* CuPdHf (I4mm), (110) plane strained biaxially by -0.5%: DFT-r2SCAN length of lattice vector a 3.375 Å, c-axis lattice parameter 8.318 Å, volumetric mass density 12.21 g cm⁻³, mean nearest-neighbor separation 2.749 Å, shortest center-to-vertex distance in the Hf coordination polyhedron 2.753 Å, first-shell Hf bond distance (max.) 2.772 Å
* Y6N5F (C2/m): DFT-r2SCAN length of lattice vector a 6.007 Å, length of lattice vector b 10.40 Å, c-axis lattice parameter 5.997 Å, volumetric mass density 5.860 g cm⁻³, mean nearest-neighbor separation 2.370 Å, interaxial angle β in the conventional cell 109.6 deg
* Ca4GeTeSe4 (I4/m): DFT-r2SCAN length of lattice vector a 9.487 Å, c-axis lattice parameter 5.946 Å, volumetric mass density 4.198 g cm⁻³, mean nearest-neighbor separation 2.921 Å
* CaBrCl (Cmmm): DFT-r2SCAN length of lattice vector a 8.994 Å, length of lattice vector b 9.711 Å, c-axis lattice parameter 4.262 Å, volumetric mass density 2.773 g cm⁻³, mean nearest-neighbor separation 2.794 Å
* NiPtCo2 (Pmma), P = 8 GPa: DFT-PBEsol length of lattice vector a 3.589 Å, length of lattice vector b 3.536 Å, c-axis lattice parameter 7.125 Å, volumetric mass density 13.65 g cm⁻³, mean nearest-neighbor separation 2.447 Å, shortest center-to-vertex distance in the Ni coordination polyhedron 2.508 Å
* W2TiMoTe8 (Pmm2): r²SCAN+rVV10 length of lattice vector a 3.581 Å, c-axis lattice parameter 6.240 Å, volumetric mass density 8.098 g cm⁻³, mean nearest-neighbor separation 2.733 Å
* BeLi2SiTe4 (P1), (001) plane strained biaxially by +3%: DFT-PBEsol length of lattice vector a 7.462 Å, length of lattice vector b 7.546 Å, c-axis lattice parameter 8.655 Å, volumetric mass density 3.988 g cm⁻³, mean nearest-neighbor separation 2.466 Å, shortest center-to-vertex distance in the Be coordination polyhedron 2.260 Å
* CuAg3Co3Rh (P-4m2): DFT-PBEsol length of lattice vector a 3.830 Å, c-axis lattice parameter 7.265 Å, volumetric mass density 10.39 g cm⁻³, mean nearest-neighbor separation 2.590 Å, shortest center-to-vertex distance in the Rh coordination polyhedron 2.708 Å, first-shell Rh bond distance (max.) 2.737 Å
* B4PAsSb2 (Amm2): DFT-r2SCAN length of lattice vector a 3.498 Å, length of lattice vector b 6.996 Å, c-axis lattice parameter 9.983 Å, volumetric mass density 5.338 g cm⁻³, mean nearest-neighbor separation 2.088 Å
* MnCuO2 (P-1), -1% uniaxial deformation along [100]: DFT-r2SCAN length of lattice vector a 2.849 Å, length of lattice vector b 3.133 Å, c-axis lattice parameter 5.901 Å, volumetric mass density 5.472 g cm⁻³, mean nearest-neighbor separation 1.854 Å, shortest center-to-vertex distance in the Cu coordination polyhedron 1.833 Å [measured: MnCuO2 (P-1): a = 2.88 Å (2 K, neutron powder diffraction, on the paper's own axes); unstrained MnCuO2 (crednerite, C2/m): density = 5.3 g/cm³]
* AlLaBaO4 (I4mm): DFT-PBEsol length of lattice vector a 3.831 Å, c-axis lattice parameter 12.71 Å, volumetric mass density 6.540 g cm⁻³, mean nearest-neighbor separation 2.123 Å
* C6H5ClN2 (P-1): r²SCAN+D3(BJ) length of lattice vector a 6.361 Å, length of lattice vector b 7.322 Å, c-axis lattice parameter 8.111 Å, volumetric mass density 1.475 g cm⁻³, mean nearest-neighbor separation 1.171 Å [measured: a = 6.617, b = 7.655, c = 8.35 Å (single crystal, 123 K, single-crystal X-ray diffraction, on the paper's own axes)]
* LaAg5Se4 (C2/m), -0.8% biaxial strain in the (100) plane: DFT-r2SCAN length of lattice vector a 8.721 Å, length of lattice vector b 14.27 Å, c-axis lattice parameter 4.366 Å, volumetric mass density 6.770 g cm⁻³, mean nearest-neighbor separation 2.691 Å, shortest center-to-vertex distance in the La coordination polyhedron 3.018 Å
* BiInCu3Ni (P3m1): DFT-r2SCAN length of lattice vector a 4.123 Å, c-axis lattice parameter 6.829 Å, volumetric mass density 9.469 g cm⁻³, mean nearest-neighbor separation 2.538 Å
* Mg3Pd4Al (I4/mmm): DFT-r2SCAN length of lattice vector a 4.406 Å, c-axis lattice parameter 12.57 Å, volumetric mass density 7.150 g cm⁻³, mean nearest-neighbor separation 2.686 Å
* MnN2Se2 (P-3m1), (0001) plane strained biaxially by +1.5%: r²SCAN+rVV10 length of lattice vector a 3.584 Å, c-axis lattice parameter 9.845 Å, volumetric mass density 3.651 g cm⁻³, mean nearest-neighbor separation 1.936 Å, shortest center-to-vertex distance in the N coordination polyhedron 1.108 Å, first-shell N bond distance (max.) 1.108 Å
* InAgSb (I4mm): DFT-r2SCAN length of lattice vector a 3.212 Å, c-axis lattice parameter 13.84 Å, volumetric mass density 8.011 g cm⁻³, mean nearest-neighbor separation 3.057 Å
* InSc2Se (R3m): DFT-r2SCAN length of lattice vector a 3.652 Å, c-axis lattice parameter 23.54 Å, volumetric mass density 5.200 g cm⁻³, mean nearest-neighbor separation 2.776 Å
* PtCuPTe2 (Cmc21), -1% biaxial strain in the (100) plane: DFT-r2SCAN length of lattice vector a 4.022 Å, length of lattice vector b 17.16 Å, c-axis lattice parameter 6.189 Å, volumetric mass density 8.470 g cm⁻³, mean nearest-neighbor separation 2.469 Å, shortest center-to-vertex distance in the Te coordination polyhedron 2.479 Å
* ScLiTe2 (P-3m1): DFT-r2SCAN length of lattice vector a 4.149 Å, c-axis lattice parameter 6.985 Å, volumetric mass density 4.898 g cm⁻³, mean nearest-neighbor separation 2.951 Å
* ZnPdNiLa2 (Imm2): DFT-r2SCAN length of lattice vector a 4.494 Å, length of lattice vector b 8.579 Å, c-axis lattice parameter 5.624 Å, volumetric mass density 7.786 g cm⁻³, mean nearest-neighbor separation 2.758 Å, shortest center-to-vertex distance in the Pd coordination polyhedron 2.734 Å
* NiSiP2 (Ima2): DFT-r2SCAN length of lattice vector a 7.199 Å, length of lattice vector b 7.423 Å, c-axis lattice parameter 10.03 Å, volumetric mass density 3.687 g cm⁻³, mean nearest-neighbor separation 2.186 Å
* In (I4/mmm), +2% uniaxial strain along [001]: DFT-r2SCAN length of lattice vector a 3.221 Å, c-axis lattice parameter 5.112 Å, volumetric mass density 7.191 g cm⁻³, mean nearest-neighbor separation 3.221 Å, shortest center-to-vertex distance in the In coordination polyhedron 3.221 Å, first-shell In bond distance (max.) 3.423 Å [measured: unstrained In (distorted cubic close-packed, I4/mmm): density = 7.29 g/cm³ (298 K); unstrained In (tetragonal, I4/mmm): a = 3.252, c = 4.946 Å (299 K)]
* Mo2Zr2CN3 (Imm2): DFT-PBEsol length of lattice vector a 2.981 Å, length of lattice vector b 11.51 Å, c-axis lattice parameter 5.204 Å, volumetric mass density 7.970 g cm⁻³, mean nearest-neighbor separation 2.176 Å
* InCd2SbO6 (R3), +2.25% uniaxial deformation along [0001]: DFT-HSE06 length of lattice vector a 5.515 Å, c-axis lattice parameter 14.48 Å, volumetric mass density 7.282 g cm⁻³, mean nearest-neighbor separation 2.056 Å, shortest center-to-vertex distance in the Sb coordination polyhedron 1.985 Å, first-shell Sb bond distance (max.) 2.015 Å [measured: unstrained InCd2SbO6 (rhombohedral Mg3TeO6 type, R-3): density = 7.01 g/cm³ (X-ray density)]
* Ni7VGe2 (I4/mmm), P = 4 GPa: DFT-r2SCAN length of lattice vector a 3.539 Å, c-axis lattice parameter 19.19 Å, volumetric mass density 8.391 g cm⁻³, mean nearest-neighbor separation 2.371 Å, shortest center-to-vertex distance in the Ni coordination polyhedron 2.333 Å, first-shell Ni bond distance (max.) 2.502 Å
* Cd3PbSSe3 (P3m1): DFT-HSE06 length of lattice vector a 4.324 Å, c-axis lattice parameter 15.02 Å, volumetric mass density 5.553 g cm⁻³, mean nearest-neighbor separation 2.667 Å
* PdPtSi2 (P4mm): DFT-r2SCAN length of lattice vector a 3.407 Å, c-axis lattice parameter 4.950 Å, volumetric mass density 10.33 g cm⁻³, mean nearest-neighbor separation 2.432 Å, shortest center-to-vertex distance in the Si coordination polyhedron 2.428 Å, first-shell Si bond distance (max.) 2.546 Å
* PdIrLaSb2 (P4/nmm), -3% uniaxial deformation along [001]: DFT-r2SCAN length of lattice vector a 4.694 Å, c-axis lattice parameter 10.12 Å, volumetric mass density 10.14 g cm⁻³, mean nearest-neighbor separation 2.783 Å, shortest center-to-vertex distance in the Ir coordination polyhedron 2.578 Å, first-shell Ir bond distance (max.) 2.615 Å
* Ag3SO4F (P-43m): DFT-HSE06 length of lattice vector a 5.046 Å, volumetric mass density 5.671 g cm⁻³, mean nearest-neighbor separation 1.936 Å, shortest center-to-vertex distance in the F coordination polyhedron 2.523 Å, first-shell F bond distance (max.) 2.898 Å
* Ti2HfBa3O9 (Amm2), (010) plane strained biaxially by -0.75%: DFT-r2SCAN length of lattice vector a 11.96 Å, length of lattice vector b 5.823 Å, c-axis lattice parameter 5.787 Å, volumetric mass density 6.843 g cm⁻³, mean nearest-neighbor separation 2.104 Å, shortest center-to-vertex distance in the Hf coordination polyhedron 2.046 Å
* CTe2 (P42/mnm), P = 0.5 GPa: r²SCAN+D3(BJ) length of lattice vector a 5.777 Å, c-axis lattice parameter 6.099 Å, volumetric mass density 4.360 g cm⁻³, mean nearest-neighbor separation 1.899 Å, mean first-shell distance at the Te site 1.899 Å